Simulation summary

Er2MgSe4 (space group Fd-3m); r²SCAN+rVV10 (remark: 4f levels left out); theoretical electronic band gap: 1.80 eV
monoclinic TiNaF5 (space group P21/c, monoclinic); r²SCAN+rVV10; magnetic moment: 0.00 μB per atom
FeWCl5 (space group C2/m); r²SCAN+U+rVV10; enthalpy of formation: -1.12 eV atom⁻¹
tetragonal Ga6Np (space group P4/nbm, tetragonal); GGA-PBE; magnetic moment: 0.00 μB per atom
hexagonal Rb3P (space group P63/mmc, hexagonal); LAK; enthalpy of formation: -0.28 eV atom⁻¹
rhombohedral TcVI6 (space group R3, rhombohedral); r²SCAN+rVV10; density: 5.48 g/cm^3; crystal binding energy relative to isolated atoms: 3.02 eV atom⁻¹
tetragonal Mn2TaTi4Si (space group I4/mcm, tetragonal), double counting: fixed, kelvin: 600; PBEsol+DMFT at 600 K with a fixed double counting, paramagnetic; paramagnetic DMFT band gap: 0.0 eV; effective mass enhancement from dynamical mean-field theory: 1.6; DMFT electronic specific heat coefficient per formula unit: 36.2 mJ/(mol K²); DMFT long-time local moment along one axis in the paramagnetic state, maximum over sites: 1.1 μB; largest equal-time local moment ⟨m_z²⟩^(1/2) from dynamical mean-field theory (DMFT): 2.41 μB
orthorhombic FeTlCl3 (space group Cmmm, orthorhombic), transition: Néel; r²SCAN+U linear response; mean-field T_N from linear-response exchange constants: 213 K; Curie-Weiss temperature from linear response: -231 K; magnon band width W_mag (linear-response method): 28 meV; spin-wave speed c from linear-response exchange parameters: 12.6 km s⁻¹ [experiment: FeTlCl3 (P63/mmc): Curie-Weiss temperature = -5.5 K (fit below about 80 K)]
rhombohedral YLa3Se6 (space group R-3c, rhombohedral); r²SCAN+rVV10; magnetic moment: 0.00 μB per atom
tetragonal VTiMgO4 (space group P4122, tetragonal); r²SCAN; enthalpy of formation: -2.99 eV atom⁻¹
Ta3Ni3B2P (space group P-62m); r²SCAN; enthalpy of formation: -0.66 eV atom⁻¹
orthorhombic ScPt2CoO6 (space group Imma, orthorhombic); r²SCAN+U; enthalpy of formation: -1.60 eV atom⁻¹
Ni5O6 (space group C2/m); spin-polarised G₀W₀@HSE06 (with PBE+U's spin-orbit coupling added); conduction-band-edge exchange splitting ΔEex (G₀W₀/HSE06 + SOC): 0.20 eV; QP band gap Eg (G0W0/HSE06, with SOC): 1.82 eV; onset of unoccupied d states measured from EC (G0W0+SOC, HSE06 starting point): 0.00 eV
Ruddlesden–Popper FeSr2O3F; r²SCAN+U; enthalpy of formation: -2.91 eV atom⁻¹
hexagonal RhLaAs (space group P63/mmc, hexagonal); GGA-PBE; average volume per atom: 22.2 Å^3/atom [experiment: RhLaAs (I41md): volume = 21.84 Å³/atom (diffraction)]
NiFeO3(OH) (space group Pc); r²SCAN+rVV10; density: 5.19 g/cm^3; energy relative to the most stable decomposition products: 42 meV/atom; crystal binding energy relative to isolated atoms: 4.59 eV atom⁻¹
cubic Ba3AsI3 (space group I4132, cubic); GGA-PBEsol; PBEsol orientation-averaged coefficient of linear thermal expansion α at 300 K in the full quasiharmonic approximation: 19.2 ×10⁻⁶ K⁻¹; PBEsol thermal expansion mode cancellation ratio −α_neg/α_pos at 300 K: 4 %
cubic Mg3P2; r²SCAN; density: 2.07 g/cm^3; energy relative to the most stable decomposition products: -212 meV/atom; crystal binding energy relative to isolated atoms: 3.20 eV atom⁻¹ [experiment: density = 2.06 g/cm³ (cubic, anti-Mn2O3 type)]
tetragonal Eu4P2O (space group I4/mmm, tetragonal); r²SCAN+rVV10; average volume per atom: 24.0 Å^3/atom
orthorhombic V2BO4 (space group Pnma, orthorhombic); r²SCAN; maximum local moment m_max: 1.95 μB; volume magnetization μ0M: 0.01 T; Fermi-level spin polarization magnitude: 73 %; E(lowest non-FM order) − E(FM): -37 meV per magnetic atom
trigonal Y4Si2BrCl3 (space group P3m1, trigonal); HSEsol; average volume per atom: 27.4 Å^3/atom
hexagonal Mn2CoKO6 (space group P63/mcm, hexagonal); r²SCAN; magnetic moment: 0.00 μB per atom
Ga5P3Se3 (space group I212121); HSE; magnetic moment: 0.00 μB per atom
Ti2OsIr (space group Fm-3m), no spin; r²SCAN; shear modulus of elasticity: 80 GPa; elastic modulus (E): 216 GPa
tetragonal AlCsSiS4 (space group I-4, tetragonal); r²SCAN+rVV10; enthalpy of formation: -1.27 eV atom⁻¹
NaBa2BiH2 (space group Pnma); r²SCAN; average volume per atom: 30.3 Å^3/atom
orthorhombic TaCsSe3 (space group Pnma, orthorhombic); r²SCAN+rVV10; enthalpy of formation: -1.12 eV atom⁻¹
orthorhombic NbS (space group Pnma, orthorhombic), NM calculation; r²SCAN; enthalpy of formation: -1.11 eV atom⁻¹
AlTeBr (space group P21/c); r²SCAN+rVV10; enthalpy of formation: -0.86 eV atom⁻¹
rhombohedral TmOF; GGA-PBEsol; density: 9.25 g/cm^3 [experiment: TmOF (phase not stated): density = 8.93 g/cm³]
rhombohedral Ti3BC (space group R-3m, rhombohedral); r²SCAN; enthalpy of formation: -0.75 eV atom⁻¹
orthorhombic Ir2PaLu (space group Amm2, orthorhombic); GGA-PBE; average volume per atom: 20.8 Å^3/atom